DFT results

compound & symmetry & observed & method & result \\
\hline
BPO₄ & Pc, no. 7 & BPO4 (P3121): volume = 9.48 Å³/atom (diffraction) & DFT (r2SCAN) & cell volume per atom 10.4 Å3/atom \\
Cs₂P₃ & Fmmm, no. 69 & - & DFT (r2SCAN) & high-frequency dielectric constant ε_∞ (r2SCAN) 4.53 \\